Calculated properties

Q: What does GW (G₀W₀@PBE) give for beta-Ga2O3 (space group C2/m, monoclinic)?
A: The computed smallest direct gap is 4.109 eV.
When it is measured, the smallest direct gap is 4.9 eV (β, ARPES).

Task: estimate the DD-PBE0 result for GaAlB2N4 (space group Amm2, orthorhombic) (-1.6% (001) biaxial strain).
Answer: computed smallest direct gap 4.912 eV

Task: estimate the PBEsol+U result for Ag2POF5 (space group Imm2, orthorhombic) (remark: doubtful: it relaxed to a cell whose proportions differ from the given one's by over 8%).
Answer: computed smallest direct gap 1.889 eV

Task: estimate the HSE06 result for CaHgI2 (space group R-3m) (+4.5% biaxial strain in the (11-20) plane).
Answer: computed smallest direct gap 4.243 eV

Q: What does r2SCAN+rVV10 give for α-GeSe (space group Pnma, orthorhombic) (under biaxial strain of -1.5% in the (001) plane, other dimensions fixed)?
A: The computed smallest direct gap is 0.918 eV.
In experiments on unstrained GeSe (Pnma), the smallest direct gap is 1.15 eV (single crystal, room-temperature absorption).

Task: estimate the MS2 result for SbNO (space group Cc) (+1% biaxial strain in the (001) plane).
Answer: computed smallest direct gap 2.070 eV

Task: estimate the rSCAN result for Ca2NH (space group R-3m).
Answer: computed smallest direct gap 2.290 eV

Task: estimate the GW (G₀W₀@r2SCAN) result for HfPb2GeO8 (space group Cmm2, orthorhombic).
Answer: computed smallest direct gap 1.228 eV

Q: What does GW (G₀W₀@HSE06) give for NaGaIn2Cl6 (space group R-3, rhombohedral)?
A: The computed smallest direct gap is 5.703 eV.

Q: What does HSE06 give for MgCdHg2Te4 (space group Pm, monoclinic)?
A: The computed smallest direct gap is 1.063 eV.

Q: What does r2SCAN+rVV10 give for ZnIn2SnO6 (space group R3, rhombohedral) (uniaxial strain ε = -1.2% along [0001])?
A: The computed smallest direct gap is 1.955 eV.

Task: estimate the optB88-vdW result for Li6S2Se (space group I4/mmm, tetragonal) (+1.5% (001) biaxial strain).
Answer: computed smallest direct gap 3.511 eV

Q: What does LDA give for Rb2Na2MgZn3As4 (space group Fmm2, orthorhombic) (external pressure of 1.5 GPa)?
A: The computed smallest direct gap is 0.425 eV.

Task: estimate the r2SCAN0 result for 1T-HfSe2 (space group P-3m1).
Answer: computed smallest direct gap 3.159 eV
When it is measured, the smallest direct gap is 2.02 eV (1T, reflectivity).

Q: What does r²SCAN give for CdSiP2 (space group I-42d, tetragonal) (under biaxial strain of -1.5% in the (001) plane, other dimensions fixed)?
A: The computed smallest direct gap is 1.632 eV.
As measured, unstrained CdSiP2 (I-42d) has a smallest direct gap of 2.71 eV (300 K, reflectance spectra).

Task: estimate the HISS result for AgAuN4Te2 (space group P-1) (+1.5% uniaxial strain along [010], other dimensions held) (remark: doubtful: a control may not isolate what it is meant to, or may not be quite as described).
Answer: computed smallest direct gap 1.206 eV